{"formula": "GaP", "xc": "PBEsol", "longitudinal wave velocity of the polycrystalline aggregate [km s⁻¹]": 6.135, "transverse acoustic velocity v_T in polycrystalline form [km s⁻¹]": 3.585, "elastic Debye temperature θ_D [K]": 435.6, "experiment": "longitudinal speed of sound = 6.32 km/s (298 K), transverse speed of sound = 3.75 km/s, Debye temperature = 445 K (zincblende)"}
{"formula": "WS2", "sg": "P6_3/mmc, no. 194", "xc": "rSCAN", "computed E_g [eV]": 0.97, "experiment": "band gap = 1.38 eV"}